First-principles data

Task: estimate the PET-OMAD-S (machine-learned potential) result for VTaB4 [Immm, orthorhombic].
Answer: VRH shear modulus G 215.7 GPa, Young's modulus E in the Hill approximation 506.6 GPa, maximum zone-centre vibrational frequency of the computational cell 874.6 1/cm, ν (Hill average) 0.174, isotropic aggregate VP 7.777 km/s and S-wave velocity of the polycrystalline material 4.884 km/s

Task: estimate the PET-MAD-S 1.6 (machine-learned potential) result for PbCdF4 [R-3m].
Answer: VRH shear modulus G 23.07 GPa, Young's modulus E in the Hill approximation 63.66 GPa, C11 108.2 GPa, C12 75.67 GPa, C13 74.38 GPa and C33 130.2 GPa

Task: estimate the SevenNet-0 (machine-learned potential) result for ordered In0.5Ga0.5AlO3 [R3, rhombohedral].
Answer: VRH shear modulus G 83.02 GPa, Young's modulus E in the Hill approximation 212.3 GPa, C11 336.6 GPa, C12 137.8 GPa, C13 67.38 GPa and C33 254.2 GPa

Task: estimate the PET-MAD-S 1.6 (machine-learned potential) result for Ta5Nb2C7 [C2/m].
Answer: VRH shear modulus G 138.0 GPa, Young's modulus E in the Hill approximation 349.4 GPa and ν (Hill average) 0.266

Q: What does MACE-MPA-0 (machine-learned potential) give for ordered ZrPtSi1.5Ge0.5 [Pm, monoclinic]?
A: The VRH shear modulus G is 36.92 GPa, the Young's modulus E in the Hill approximation is 99.20 GPa, the maximum zone-centre vibrational frequency of the computational cell is 348.0 1/cm and the excess enthalpy over a mechanical mixture of Pmn21 ZrPtSi2 and Pmn21 ZrPtGe2 is 10.46 meV/atom.

Task: estimate the MACE-MPA-0 (machine-learned potential) result for Cd3CaC4O12 [P-1, triclinic].
Answer: VRH shear modulus G 27.14 GPa, Young's modulus E in the Hill approximation 73.01 GPa, maximum zone-centre vibrational frequency of the computational cell 1479 1/cm, ν (Hill average) 0.345, isotropic aggregate VP 5.297 km/s and S-wave velocity of the polycrystalline material 2.576 km/s

In experiments on HgTe (F-43m), the shear modulus is 14.7 GPa, the Young's modulus is 39.4 GPa (290 K, Hill average from single-crystal stiffnesses), the C11 is 53.6 GPa (cubic), the C12 is 38.1 GPa (zincblende, 290 K), the C44 is 20.4 GPa (single crystal, 290 K) and the Poisson's ratio is 0.35 (290 K, Hill average from single-crystal stiffnesses).
Q: What does RPBE give for cubic HgTe [F-43m, cubic] (remark: doubtful: the k-mesh, or the interpolation on it, may be too coarse)?
A: The VRH shear modulus G is 10.61 GPa, the Young's modulus E in the Hill approximation is 28.42 GPa, the C11 is 36.91 GPa, the C12 is 25.67 GPa, the C44 is 16.22 GPa and the ν (Hill average) is 0.339.

Task: estimate the PET-MAD-S 1.6 (machine-learned potential) result for ZrHf2N4 [Fd-3m, cubic].
Answer: VRH shear modulus G 100.0 GPa, Young's modulus E in the Hill approximation 261.3 GPa, C11 326.1 GPa, C12 173.6 GPa, C44 120.0 GPa and maximum zone-centre vibrational frequency of the computational cell 816.7 1/cm